[HSE06] K3BSe3 (R3m, no. 160): formation energy per atom = -0.93 eV/atom
[r2SCAN] Co4Cr16O39 (Pmm2): formation energy per atom = -1.97 eV/atom
[PBE] Ni2ScSi5 (Cmmm, no. 65): formation energy per atom = -0.46 eV/atom
[r2SCAN+rVV10] CsPb2I5 (Cmmm): formation energy per atom = -0.96 eV/atom
[PBEsol] VSb2 (I4/mcm, no. 140): formation energy per atom = -0.13 eV/atom
[r2SCAN] SnPtLu (P-62m, no. 189): formation energy per atom = -1.13 eV/atom
[r2SCANh] Cs2GeIF5 (R32, no. 155): formation energy per atom = -2.64 eV/atom
[r2SCAN+rVV10] K2NiF4-type ZrBa2O4: formation energy per atom = -3.45 eV/atom
[r2SCAN] Ni3CrB4 (Pm, no. 6): formation energy per atom = -0.29 eV/atom
[r2SCAN] CoZr2Sb2 (Pn-3m, no. 224): formation energy per atom = -0.55 eV/atom
[r2SCAN] GdO2H (P2_1/m, no. 11): formation energy per atom = -2.78 eV/atom
[r2SCAN] Fe2SrO4 (Ama2, no. 40): formation energy per atom = -2.14 eV/atom
[HSEsol] CsLuCdTe3 (Cmcm): formation energy per atom = -1.22 eV/atom
[r2SCAN+rVV10] TcCr2Li4O7 (P1, no. 1): formation energy per atom = -2.26 eV/atom
[r2SCAN+rVV10] calcite-type InBO3 (R-3c, no. 167): formation energy per atom = -2.34 eV/atom
[r2SCAN] VNa2S2F (P-3m1, no. 164): formation energy per atom = -1.85 eV/atom
[r2SCAN+U] Fe9O10 (P-1, no. 2): formation energy per atom = -1.48 eV/atom
[HSE06] NiMgO2 (P4/mmm, no. 123): formation energy per atom = -2.16 eV/atom
[r2SCAN] SrSO4 (I41/a): formation energy per atom = -2.39 eV/atom; vs lab value: SrSO4 (Pnma): formation enthalpy = -1450 kJ/mol (at 298 K)
[PBE] LaNaCs2I6 (P2_1/c, no. 14): formation energy per atom = -1.53 eV/atom
[PBE] ZrBeF6 (Fm-3m, no. 225): formation energy per atom = -3.43 eV/atom
[r2SCAN] W2TaHf2C5 (I4/mmm, no. 139): formation energy per atom = -0.45 eV/atom
[r2SCANh] CaSr3Sb2O9 (P-3m1, no. 164): formation energy per atom = -2.54 eV/atom
[rev-vdW-DF2] TlBiO2 (P4mm): formation energy per atom = -1.02 eV/atom
[r2SCAN+rVV10] SbPoCl (P6_3mc, no. 186): formation energy per atom = -0.52 eV/atom
[HSE06+D3] Ni2SeBr2 (P-3m1, no. 164): formation energy per atom = -0.82 eV/atom
[r2SCAN] Hf2TeO6 (P2_1, no. 4): formation energy per atom = -2.83 eV/atom
[r2SCAN] NiYbSi2 (Cmcm, no. 63): formation energy per atom = -0.67 eV/atom
[r2SCAN+D4] ordered CN2Te0.5S0.5 (P2_1, no. 4): formation energy per atom = 0.45 eV/atom
[PBE] AgPS3 (C2/m): formation energy per atom = -0.17 eV/atom
[r2SCAN+U] Mn3K4F11 (Pm, no. 6): formation energy per atom = -2.97 eV/atom
[r2SCAN] Mo3S4 (Amm2, no. 38): formation energy per atom = -0.74 eV/atom